orthorhombic TaMo5 in Cmmm, #65 by EAM (force field) (remark: without LO-TO splitting) -> highest Γ-point phonon frequency 273 cm⁻¹
Sn3Pb2Si3 in Amm2 by HISS -> average volume per atom 29.5 Å^3/atom
rhombohedral In2Al5As4Sb3 in R3m, #160 by DFT (r2SCAN) -> a 4.245 Å, cell parameter along the c axis 73.04 Å, ρ 4.500 g/cm^3, average nearest-neighbour interatomic distance 2.542 Å
rhombohedral Ta2CAs in R3m, #160 by PET-MAD-S 1.6 (machine-learned potential) -> isotropic shear modulus μ (Hill approximation) 111.5 GPa, VRH Young's modulus 280.5 GPa, single-crystal elastic constant C11 313.2 GPa, single-crystal elastic constant C12 101.5 GPa, single-crystal elastic constant C13 148.9 GPa, single-crystal elastic constant C33 315.0 GPa
tetragonal SrPdRhGe2 in I-4m2, #119, cell parameters taken from CaPdRhGe2 by LAK -> density of states within about 0.2 eV of the Fermi energy 0.609 states/eV per atom
hexagonal LaFBr2 in P63/mmc, #194, uniaxially strained by +0.75% along [11-20] by HSE06+D3 (remark: doubtful: the cell may not be fully relaxed) -> average volume per atom 27.5 Å^3/atom
tetragonal CaGa2Al2 in P4/nmm, #129 by r2SCAN+SOC -> average volume per atom 20.1 Å^3/atom [experiment: CaGa2Al2 (I4/mmm): volume 20.16 Å³/atom (diffraction)]
rhombohedral TlHCl2 in R-3m, #166 by DFT (PBEsol) -> lowest zone-center optical phonon frequency (negative if imaginary) 39.10 cm⁻¹, ⟨ε∞⟩ 2.901, direction-averaged n(0) 1.703, signed birefringence (nε − nω) 0.093
tetragonal ordered Hg0.2Zn0.8S0.2Te0.8 in I-4, #82 by DFT (PBEsol) (remark: doubtful) -> ⟨ε∞⟩ 9.715, direction-averaged n(0) 3.117
trigonal Nb7MoC4 in P3m1, #156 by DFT (PBEsol) -> bulk modulus B0 238 GPa
tetragonal Ta2Se in P4/nmm, #129 by MN15-L -> density of states within about 0.2 eV of the Fermi energy 0.614 states/eV per atom
V2MoRh in P4/mmm by MACE-MPA-0 (machine-learned potential) -> average volume per atom 14.2 Å^3/atom
tetragonal CaCu2Zn2B in P4/mmm, #123 by DFT (PBEsol) -> single-crystal elastic constant C33 166.4 GPa, single-crystal elastic constant C44 51.86 GPa, ħω_p (directional average) 4.669 eV, ab-plane unscreened plasma frequency 5.249 eV, free-carrier plasma energy in the c direction 3.206 eV, directionally averaged resistivity–mean free path product 15.98 10⁻¹⁶ Ω m²
PtAu in Pmmn by EAM (force field) -> ΔE relative to the CuPt-type structure -39.87 meV atom⁻¹
CuAlCOCl4 in P-1, -0.5% uniaxial strain along [100] by r2SCAN+D4 -> average volume per atom 23.1 Å^3/atom [experiment: unstrained CuAlCOCl4 (P-1): volume 24.41 Å³/atom (298 K, diffraction)]
hexagonal Nb4InC2S in P-6m2, #187 by rSCAN -> density of states within about 0.2 eV of the Fermi energy 0.385 states/eV per atom
CaMgSn2O6 in Imm2 by DFT (r2SCAN) (remark: without LO-TO splitting) -> highest Γ-point phonon frequency 749 cm⁻¹
orthorhombic ordered Sr0.5Ca0.5TiO3 in Pmc21, #26 by SevenNet-0 (machine-learned potential) -> formation energy -3.18 eV/atom
orthorhombic Sn2SiC3 in Imm2, #44 by hybrid DFT (HSE06) -> hole effective mass (harmonic mean over directions) 0.352 m_e
trigonal ordered Ga0.5Al0.5As0.25Sb0.75 in P3m1, #156, (11-20) plane strained biaxially by +1% by hybrid DFT (HSE06) -> strain energy 2.131 meV atom⁻¹, half-trace of the in-plane stress tensor (compression negative) 1.220 GPa
rhombohedral GePb5C2 in R3m, #160 by DFT (r2SCAN) -> formation energy 0.75 eV/atom
cinnabar (HgS) in P3221, +1.5% shear strain between [0001] and [1-100] by DFT-LDA (remark: without LO-TO splitting) -> highest Γ-point phonon frequency 308 cm⁻¹ [experiment: unstrained HgS (P3121): highest zone-centre phonon 342 cm⁻¹ (Raman and infrared spectroscopy)]
RaAlO6I in P312 by DFT (PBEsol) -> Debye temperature from elastic constants 376.7 K
tetragonal LaFeGe3 in I4mm, #107 by DFT (r2SCAN) (remark: without LO-TO splitting) -> highest Γ-point phonon frequency 306 cm⁻¹